DFT results

| compound | space group | case | experiment | method | result |
|---|---|---|---|---|---|
| NiGd2SiI | P6_3mc | - | - | r2SCAN+rVV10 | mean atomic volume 24 Å^3/atom |
| InAu | Cmcm | - | InAu (phase not stated): band gap = 0 eV (a metal, no gap) | r2SCAN meta-GGA | calculated band gap 0.0 eV |
| CsSrHgSb | F-43m | - | - | r2SCAN+rVV10 | mean atomic volume 37 Å^3/atom |
| CdLiPS4 | I-4 | - | - | r2SCAN+rVV10 | mean atomic volume 23 Å^3/atom |
| CrTa2CAs | Cmcm | - | - | r2SCAN meta-GGA | formation energy from the elements -0.5 eV/atom |
| MgIn2Te4 (magnesium indium telluride) | I-4 | - | - | rev-vdW-DF2 | magnetization M 0.0 μB per atom |
| NiAs-type VP | P63/mmc | - | - | DFT (PBE) | shear modulus 108 GPa; modulus of elasticity in tension 267 GPa |
| Bi3Lu4 | I-43d | - | - | DFT (PBEsol) | magnetization M 0.0 μB per atom |
| KAlO2 | Fd-3m | - | - | HSE06 hybrid DFT | calculated minimum direct band gap 4.56 eV |
| C14 Mn2Zr | P6_3/mmc | - | - | BEEF-vdW | calculated band gap 0.0 eV |
| Au2LiF6 | C2/c | - | - | r2SCAN meta-GGA | mean atomic volume 15 Å^3/atom |
| TaFeB3 | Cmcm | - | - | r2SCAN meta-GGA | bulk modulus 269 GPa |
| CrSeCl | P3m1 | - | - | r2SCAN meta-GGA | mean atomic volume 23 Å^3/atom |
| AgF2 (silver(II) fluoride) | I-4m2 | - | AgF2 (Pbca): density = 5.942 g/cm³ (293 K) | r2SCAN meta-GGA | density ρ 4.83 g/cm3; cohesive energy of the solid 2.70 eV/atom |
| SrAl2S4 (strontium thioaluminate) | I-4 | - | - | DFT (PBE) | mean atomic volume 25 Å^3/atom |
| Y4Ru5Ir3B8 | C2 | - | - | DFT (PBE) | shear modulus 53.5 GPa; modulus of elasticity in tension 147 GPa |
| Ga2Te5 (digallium pentatelluride) | I4/m | - | - | DFT (PBE) | formation energy from the elements -0.2 eV/atom |
| Sr7P2N8 | Cmce | - | - | r2SCAN meta-GGA | magnetization M 0.0 μB per atom |
| BiSbSi2Se6 | R3 | element: Sb | - | r2SCAN meta-GGA | isomer shift range δ_max − δ_min over the ¹²¹Sb sites 0.00 mm/s; ¹²¹Sb quadrupole coupling constant 1.53 mm/s |
| PdLi2I4 | I4/m | - | - | HSE06 hybrid DFT | calculated minimum direct band gap 2.38 eV |
| Fe2MnZnO6 | R3 | - | - | DFT (PBE) | maximum local magnetic moment 3.52 μB; magnetisation μ0M 0.00 T; energetic preference for ferromagnetism over the lowest-lying alternative ordering -159.3 meV per magnetic atom |
| NbLuSr2O6 | P2_1/c | - | - | HSE06 hybrid DFT | calculated minimum direct band gap 4.88 eV |
| FeMnRbF6 | F-43m | - | - | r2SCAN+U | ferromagnetic stabilization energy at fixed geometry -126.8 meV per magnetic atom; change in E_AFM − EFM per 1% volume expansion 5.48 meV per magnetic atom; excess volume ΔV/V of the FM configuration over the antiparallel configuration 1.52 %; ratio of local moment magnitudes in the ferromagnetic state to those in the antiferromagnetic state 1.02; −Δ(EFM − E_AFM)/(EFM − E_AFM) for a 1% volume increase 4.3 %; energy difference EFM − E_AFM at the same geometry 127 meV per magnetic atom |
| Zr3S2Cl6 | P-3m1 | - | - | DFT (PBEsol) | mean atomic volume 25 Å^3/atom |
| PbSb2O6-type strontium metaantimonate | P-31m | - | volume = 14.35 Å³/atom (294 K, diffraction) | HSE06 hybrid DFT | mean atomic volume 15 Å^3/atom |
| rock-salt SrTe | Fm-3m | - | density = 4.83 g/cm³ (rock-salt), cohesive energy = 660 kJ/mol (heats of formation) | DFT (PBE) | density ρ 4.71 g/cm3; cohesive energy of the solid 3.76 eV/atom |
| InCsI2 | Amm2 | - | - | HSE06 hybrid DFT | calculated band gap 3.1 eV |
| NiPdO5P | C2/c | - | - | r2SCAN+U | magnetization M 0.0 μB per atom |
| CNBr3 | Pnma | - | - | HSE06+D3 | magnetization M 0.0 μB per atom |
| BiNa2As | P2_1/c | - | - | r2SCAN+rVV10 | magnetization M 0.0 μB per atom |
| NaGeP | P2_13 | - | - | r2SCAN meta-GGA | calculated band gap 1.3 eV |
| LiMo2O4 | P-1 | - | - | r2SCAN+rVV10 | mean atomic volume 11 Å^3/atom |